Simulation summary

When trigonal Cd₆Se₅Te (P3m1, No. 156) is calculated with PBEsol, the bulk modulus is 49 GPa.
We ran PBE on trigonal NaCaLaBr₆ (P312, No. 149) and found that its volume is 35 Å³/atom.
We ran r2SCAN on an ultrathin sheet of indium monoselenide (ε_biax = +2% in plane) and found that its ionization energy is 5.7 eV.
We ran Tersoff (force field) on hexagonal-diamond germanium (under biaxial strain of +3.6% in the (0001) plane, other dimensions fixed) and found that its lowest optical phonon at the zone centre (negative if imaginary) is 104.4 cm⁻¹.
When tetragonal CdMg₄O₅ (I-4m2, No. 119) ((001) biaxial strain, ε = -1.6%) is calculated with SCAN (remark: doubtful), the hole mass (harmonic mean over directions) is 1.583 m_e.
We ran PBEsol on trigonal GeBi₄Te₇ (P-3m1, No. 164) (remark: doubtful: it includes the strain energy of another functional's geometry) and found that its energy of formation is -0.2 eV/atom. Experimentally, GeBi4Te7 (P-3m1) has a formation enthalpy of -231.7 kJ/mol, or -0.2001 eV/atom (powder, 298 K, EMF of concentration cells).
We ran PBEsol on w-boron nitride and found that its calculated band gap is 4.9 eV. Experimentally, BN (adamantine) has a band gap of 6.5 eV (300 K).
We ran LDA on orthorhombic NiAg₂ (Immm, No. 71) and found that its calculated band gap is 0.0 eV.
We ran PET-MAD-S 1.6 (machine-learned potential) on cubic scandium monogermanide (Fm-3m, No. 225) and found that its elastic constant C11 is 163.9 GPa, its elastic constant C12 is 21.29 GPa and its elastic constant C44 is -12.06 GPa.
We ran PBEsol on orthorhombic W₄Mo₃ (Fmm2, No. 42) (under uniaxial strain of +2% in the [010] direction) and found that its density of states within about 0.2 eV of the Fermi level is 0.516 states/eV per atom, its energy relative to the unstrained cell is 6.967 meV/atom and its uniaxial stress, positive in tension is 7.372 GPa.
We ran r2SCAN on monoclinic ZrPd₂NiGe₄ (Pm, No. 6) (remark: doubtful: it relaxed to a cell whose proportions differ from the given one's by over 8%) and found that its volume is 17 Å³/atom.
We ran LDA on rhombohedral Pb₂ZrSnO₆ (R3m, No. 160) and found that its hole mass (harmonic mean over directions) is 0.819 m_e and its energy relative to the P4/mmm structure is -49.58 meV/atom.
We ran PBEsol on an ultrathin sheet of Cr₃CoS₄Br₄ (+2.4% uniaxial strain along the shortest lattice vector) and found that its lattice constant a is 4.704 Å, its lattice constant b is 6.873 Å, its mean distance to the nearest neighbour is 2.345 Å, its height between the outermost atoms is 5.534 Å, its shortest distance from Br to its first shell of neighbours is 2.402 Å and its longest distance from Br to its first shell of neighbours is 2.487 Å.
When tetragonal tungsten disilicide (I4/mmm, No. 139) (under uniaxial strain of +1.2% in the [110] direction) is calculated with PET-OMAD-S (machine-learned potential), the lowest optical phonon at the zone centre (negative if imaginary) is 241.1 cm⁻¹.
We ran PBEsol on triclinic CHfSiO₆ (P1, No. 1) ((100) biaxial strain, ε = +1%) (remark: doubtful) and found that its hole mass (harmonic mean over directions) is 2.638 m_e.
When Pt4S3Se3Te2 (Pm) (-0.8% uniaxial strain along [010]) is calculated with PBEsol, the calculated band gap is 0.0 eV.
When orthorhombic Ti₂SiGe (Pmma, No. 51) ((100) biaxial strain, ε = +4.5%) is calculated with r2SCAN, the calculated band gap is 0.0 eV.
We ran PBEsol on CaNi2O4 (I41/a) and found that its lattice constant a is 5.607 Å, its lattice constant c is 9.452 Å, its density is 4.949 g/cm³, its mean distance to the nearest neighbour is 1.890 Å, its shortest distance from Ca to its first shell of neighbours is 2.405 Å and its longest distance from Ca to its first shell of neighbours is 2.431 Å.
We ran PET-MAD-S 1.6 (machine-learned potential) on La2Ag4SnGa (R-3m) and found that its energy of formation is -0.4 eV/atom.
We ran LDA on 8H-zinc sulphide ((10-10) biaxial strain, ε = -1.5%) and found that its hole mass (harmonic mean over directions) is 0.361 m_e. Experimentally, unstrained ZnS (phase not stated) has a hole mass of 0.58 m_e.
When rhombohedral NaCuBr₂ (R-3m, No. 166) is calculated with PBEsol, the volume is 22 Å³/atom.
When orthorhombic Ag₅BiS₄Cl₂ (Amm2, No. 38) is calculated with MACE-MPA-0 (machine-learned potential), the bulk modulus is 33 GPa.
We ran PBE on monoclinic PtPd₂NiSi₄ (Pm, No. 6) (under uniaxial strain of +0.75% in the [010] direction) and found that its lattice constant a is 5.507 Å, its lattice constant b is 3.529 Å, its lattice constant c is 5.961 Å, its density is 8.298 g/cm³, its mean distance to the nearest neighbour is 2.395 Å and its shortest distance from Si to its first shell of neighbours is 2.362 Å.
When tetragonal Bi₂VAsO₈ (I-4, No. 82) (under biaxial strain of +1.6% in the (110) plane, other dimensions fixed) is calculated with PBE, the calculated band gap is 2.4 eV.
We ran PBEsol on cubic CsPbBr3 (Pm-3m) (-2.4% uniaxial strain along [110]) and found that its volume is 40 Å³/atom. In experiments on unstrained CsPbBr3 (Pm-3m), the volume is 40.45 Å³/atom (diffraction).
We ran LDA on a sheet of ZrSSe and found that its ionization energy is 5.9 eV.
When willemite-II silicon nitride (under uniaxial strain of -1.5% in the [001] direction) is calculated with HSE06@PBE, the calculated band gap is 5.4 eV. Measurements on unstrained Si3N4 (amorphous) find a band gap of 5.0 eV (298 K).
We ran SevenNet-0 (machine-learned potential) on SrCaVO4 (I4mm) (remark: without LO-TO splitting) and found that its top optical phonon is 540 cm-1.
When Rb3NaMg4F12 (Im-3m) (+2.25% biaxial strain in the (111) plane) is calculated with HSE06@PBE, the calculated band gap is 8.6 eV.
When rhombohedral boron subphosphide (R-3m, No. 166) (under 3 GPa) is calculated with HSE06@PBE, the calculated band gap is 3.2 eV. Measurements on B6P (boron carbide type, R-3m) at ambient pressure find a band gap of 3.3 eV (300 K, indirect, E perpendicular to c, optical absorption).
When tetragonal Nb₂Ru₃Co₃ (P-4m2, No. 115) is calculated with r2SCAN, the density of states within about 0.2 eV of the Fermi level is 0.988 states/eV per atom.
We ran vdW-DF-cx on cubic carbon (Fd-3m, No. 227) ((001) biaxial strain, ε = +2.4%) and found that its energy relative to the unstrained cell is 21.42 meV/atom and its mean in-plane stress, positive in tension is 25.27 GPa.